Within PBEsol, AgCu3Ni2Sn2 in Pmm2 (+0.75% uniaxial strain along [100]) is found to have a volume of 14.1 Å³ per atom.
Within rev-vdW-DF2, HgZnTe2 in R3m is found to have a volume of 33.2 Å³ per atom.
ordered Ge₀.₂₅Si₀.₇₅O₂ in #5 was studied in PBEsol, where its volume equals 14.8 Å³ per atom.
CdZnSSe in P3m1 was studied in MACE-MPA-0+D3(BJ) (machine-learned potential), where its volume equals 23.8 Å³ per atom.
Ga2AlPAs2 in P3m1 (+1% biaxial strain in the (0001) plane) was studied in PBE, where its volume equals 23.0 Å³ per atom.
Within PBEsol, ordered ZnS₀.₄Te₀.₆ in #160 (under uniaxial strain of -0.75% in the [11̄00] direction) is found to have a volume of 24.2 Å³ per atom.
Measurements on unstrained LiGaMo2O8 (P-1) find a volume of 12.93 Å³/atom (293 K, diffraction). Within r²SCAN, LiGaMo2O8 in P-1 (-1.2% biaxial strain in the (010) plane) is found to have a volume of 12.8 Å³ per atom.
Within PBEsol, Ti₄CN₃ in #221 is found to have a volume of 9.4 Å³ per atom.
Ba₈As₄OH₂ in #139 was studied in PBE+D3(BJ), where its volume equals 31.3 Å³ per atom.
ZnSn7O8 in I4mm was studied in PBE+D3(BJ), where its volume equals 17.2 Å³ per atom.
When Mg2P2O7 (C2/m) is measured, the volume is 10.69 Å³/atom (diffraction). beta-Mg₂P₂O₇ was studied in SevenNet-0 (machine-learned potential), where its volume equals 11.0 Å³ per atom.
Within PET-OMat-S (machine-learned potential), PtNiGeSi in #6 is found to have a volume of 14.5 Å³ per atom.